Simulation summary

Task: estimate the r2SCAN meta-GGA result for orthorhombic La3Pt4Sb4 (Immm).
Answer: per-atom electron population of the occupied Sb(5s) states 1.5, EF-referenced center of mass of the occupied Sb 5s partial DOS -10.33 eV, per-atom electron population of the occupied Sb(5p) states 3.5 and EF-referenced center of mass of the occupied Sb 5p partial DOS -3.80 eV

Q: What does r2SCAN meta-GGA give for orthorhombic YAuSi (Pmmm)?
A: The average volume per atom is 20.6 Å³/atom.
Experiment gives YAuSi (P63mc) a volume of 20.03 Å³/atom (diffraction).

Q: What does r2SCAN meta-GGA give for orthorhombic Ba2Ru3O9(OH) (P212121)?
A: The hole mass along the a-axis is 6.2 m0, the hole mass along the b-axis is 13 m0 and the hole eff. mass (c direction) is 45 m0.

Task: estimate the r2SCAN+rVV10 result for monoclinic C15H20N4 (C2/m).
Answer: average atomic basin volume of carbon from Bader analysis 7.5 Å^3, average atomic basin volume of hydrogen from Bader analysis 6.0 Å^3 and average atomic basin volume of nitrogen from Bader analysis 13.2 Å^3